Calculated properties

HSE06 run on CaSiAs2 [I-42d] finished: computed direct band gap = 2.09 eV, mass density = 3.74 g/cm3, energy relative to competing phases = 73 meV per atom
r2SCAN run on SrTi(AsO4)2 (101) [C2/m, monoclinic] finished: E_surf = 0.6 J/m²
r2SCAN run on NaNbO3 (02-21) [R-3c, rhombohedral] finished: E_surf = 1.0 J/m²
r2SCAN run on Zr2TcIn [Fm-3m, cubic], spin-orbit: if heavy finished: r2SCAN resistivity of a square wire of width 8 nm at room temperature, including any spin-orbit correction = 99.6 uOhm cm
a calculation of effective masses (r2SCAN on HSE06's structure, without spin-orbit coupling) run on zircon-type NbBO4 finished: splitting between the spin-up and spin-down conduction band minima = 0.00 eV, CB to CB+1 separation ΔE at the CBM k-point = 1.11 eV, smallest separation ΔE_min to the next band for near-edge hole states = 0.38 eV, effective hole mass mh* along the direction of smallest mass = 1.63 mₑ, largest principal effective mass of holes = 3.68 mₑ, depth of the highest opposite-spin valence state below the valence band maximum = 0.00 eV
r2SCAN run on BaZnMoF7 [P2_1/c, monoclinic] finished: attenuation length at a wavelength of 30.4 nm from time-dependent DFT = 15.4 nm, attenuation length at a wavelength of 58.4 nm from time-dependent DFT = 6.3 nm, reflectance at a wavelength of 30.4 nm from time-dependent density functional theory = 0.77 %, reflectance at a wavelength of 58.4 nm from time-dependent density functional theory = 10.88 %
r2SCAN run on Ca2BeN2 (110) [I4/mmm, tetragonal] finished: E_vac − E_VBM = 3.7 eV
PBEsol run on Zr2Zn3Al [R-3m, rhombohedral] finished: bulk modulus = 119 GPa
r2SCAN run on chalcopyrite ZnGeAs2 [I-42d] finished: phonon thermal conductivity κph in the direction where it is highest, from the Boltzmann equation with r2SCAN at room temperature = 20.18 W/m·K
HSE06 run on Ag2SnTe2S [Cmc2_1, orthorhombic] finished: computed direct band gap = 0.64 eV
Boltzmann equation in r2SCAN, with Sc's mass set to 114.8 run on double perovskite Ca2ScSbO6, temperature: 300, mass of: Sc, mass: 114.8 finished: relative coherence contribution to the lattice thermal conductivity at room temperature (BTE, r2SCAN, one element's mass changed) = 7.62 %, relative weight of four-phonon processes in the scattering of heat-conducting phonons at room temperature after changing the mass of one atomic species (r2SCAN Boltzmann transport) = 8.4 %, phonon MFP at 50% κL accumulation at room temperature from the r2SCAN BTE with the atomic mass of one element modified = 41.1 nm, lattice thermal conductivity along the a axis at room temperature from the Boltzmann transport equation in r2SCAN with the atomic mass of one element changed = 6.12 W/m·K, κl,b (300 K, BTE, r2SCAN, mass substitution on one element) = 6.03 W/m·K, κph ∥ c (300 K, phonon BTE, DFT-r2SCAN, modified mass for one element) = 6.17 W/m·K
r2SCAN run on Y2HgO4 [P-3m1, trigonal] finished: net magnetization = 0.0 Bohr magnetons per atom
PBEsol, from the optical spectrum run on MgPd5Te [P4/mmm, tetragonal], wavelength: 633, thickness: 10 finished: intraband plasma frequency = 3.24 eV
HSE06 run on KAlMo2O8 [P-3m1, trigonal] finished: computed band gap Eg = 5.6 eV
r2SCAN run on cuspidine-type Gd4Ga2O9 finished: volume per atom = 14 Å3/atom
HSE06+D3 run on InTe [R3m] finished: volume per atom = 34 Å3/atom [experiment: InTe (Fm-3m): volume = 29.22 Å³/atom (diffraction)]
strained cells' levels (r2SCAN, without spin-orbit coupling) run on orthorhombic perovskite CaZrS3 finished: DP constant for holes = 2.5 eV
r2SCAN run on La4Zn2O [I4/mmm, tetragonal] finished: formation energy per atom = -1.0 eV/atom
r2SCAN+rVV10 run on Zn5Se4S [Imm2] finished: volume per atom = 22 Å3/atom
r2SCAN run on Sc3SeS2 [P-3m1, trigonal] finished: mass density = 4.15 g/cm3, energy relative to competing phases = 47 meV per atom, E_coh = 5.43 eV/atom, density of states at the Fermi level = 0.53 per eV per atom
r2SCAN run on CdSnP2 chalcopyrite finished: formation energy per atom = -0.2 eV/atom [experiment: formation enthalpy = -89.8 kJ/mol]
r2SCAN, without spin-orbit coupling, over all directions run on YMoN3 [C2/c, monoclinic] finished: electron effective mass m* = 1.64 mₑ
HSE06 run on cubic Mg3N2 finished: computed band gap Eg = 2.8 eV [experiment: band gap = 2.8 eV (anti-bixbyite)]
r2SCAN+rVV10 run on InSbSe (001) [Pnma, orthorhombic] finished: E_surf = 0.5 J/m²